PBE+D3(BJ) predicts that S1 Sb1 Sc1 Te2 in R3m has a ΔEf of -0.8 eV atom⁻¹.
DFT (PBEsol) gives Co1 Mn1 Ni6 in R3̄m a volume per atom of 11 Å³/atom.
TPSS gives Mo1 O6 W1 in P4/n (+1% (001) biaxial strain) (remark: doubtful) a calculated smallest direct gap of 0.207 eV.
SevenNet-0 (machine-learned potential) gives N8 Pb3 Si3 in R3 (remark: doubtful: it relaxed to a cell whose proportions differ from the given one's by over 8%) a volume per atom of 13 Å³/atom.
HSE06@PBE gives Ge1 O4 Si1 in P4̄2₁m (+1% (001) biaxial strain) a calculated smallest direct gap of 4.840 eV.
DFT (PBE) gives hcp Ag in P6₃/mmc a volume per atom of 18 Å³/atom. Experimentally, it has a volume of 17.81 Å³/atom (diffraction).
GLLB-SC gives Al1 As1 In2 P2 in Imm2 (-1% axial strain in the [010] direction) an electron effective mass of 0.11 mₑ.
PET-MAD-S 1.6 (machine-learned potential) gives ScGaSb2 in R-3m a C44 of 34.76 GPa, a polycrystalline Poisson's ratio ν (Hill average) of 0.324, a polycrystalline P-wave velocity of 4.031 km/s, a polycrystalline shear wave velocity of 2.055 km/s and a Debye temperature ΘD from the average sound velocity of 234.8 K.
DFT (PBE) gives NaLi2CuZrSe4 in P-42m (remark: doubtful) a directionally averaged hole effective mass (harmonic mean) of 1.845 mₑ.
DFT (LDA) gives Pb1 Zn2 in Fd3̄m a volume per atom of 19 Å³/atom.
DFT (LDA) predicts that S4 V1 W1 in P6̄m2 (remark: doubtful: it includes the strain energy of another functional's geometry) has a ΔEf of -1.1 eV atom⁻¹.
DFT (PBE) predicts that Fe7 Mo4 Re2 in R3̄m has a maximum local spin moment of 1.620 μ_B.
PET-OMat-S (machine-learned potential) gives In4GaP2Sb3 in R3m a ΔEf of -0.1 eV atom⁻¹.
LDA (VWN) predicts that Mo2 N1 in P6₃/mmc has a DOS within ~0.2 eV of EF of 0.825 states/eV per atom.
DFT (PBEsol) predicts that Al1 C2 Ga1 W4 in P6̄m2 has a DOS within ~0.2 eV of EF of 0.558 states/eV per atom.
PBE+D3(BJ) gives Ga1 In1 Se2 in R3m a volume per atom of 27 Å³/atom.
Tersoff (force field) gives hexagonal-diamond Ge (under biaxial strain of +3.6% in the (101̄0) plane, other dimensions fixed) (remark: without LO-TO splitting) a maximum zone-center phonon frequency (no LO-TO splitting) of 310 cm⁻¹. When unstrained Ge (4-layer polytype, P63/mmc) is measured, the highest zone-centre phonon is 299 cm⁻¹ (powder, Raman).
DFT (PBE) gives a sheet of BiSbSeTe2 (remark: doubtful) a CBM depth below vacuum of 4.3 eV.
DFT (r2SCAN) predicts that N1 Ta1 in P6₃mc has a D_calc of 12.50 g/cc, an average nearest-neighbor distance of 1.963 Å, a cell length a of 3.135 Å, a c of 6.086 Å and an average distance from the Ta site to its 4 nearest neighbors of 2.071 Å. In experiments on N1 Ta1 (ε, hexagonal B35), the density is 14.3 g/cm³.
DFT (PBE) gives C1 N1 Nb2 in P3m1 (-1% axial strain in the [11̄00] direction) (remark: doubtful) an average vF of 3.261 10⁵ m/s.
DFT (PBE) predicts that Cr2CoGa in Fm-3m (at 4.5 GPa) has a cell length a of 5.856 Å, a D_calc of 7.693 g/cc, an average nearest-neighbor distance of 2.536 Å, a minimum first-shell coordination distance d_min of Co of 2.536 Å, a longest center-to-vertex distance in the Co coordination polyhedron of 2.536 Å and a (V − V0)/V0 of -2.686 %.
DFT (PBE) predicts that Al1 Ga1 in P4/mmm (external pressure of 6 GPa) has a cell length a of 2.898 Å, a c of 3.866 Å, a D_calc of 4.946 g/cc, an average nearest-neighbor distance of 2.817 Å, a minimum first-shell coordination distance d_min of Ga of 2.817 Å and a longest center-to-vertex distance in the Ga coordination polyhedron of 2.898 Å.
PET-MAD-S 1.6 (machine-learned potential) gives rock salt NaBr (+0.75% (111) biaxial strain) a volume per atom of 27 Å³/atom. As measured, unstrained NaBr (Fm-3m) has a volume of 26.65 Å³/atom (305 K, diffraction).
DFT (r2SCAN) predicts that Ag1 O2 P1 in P4mm has a DOS within ~0.2 eV of EF of 0.061 states/eV per atom.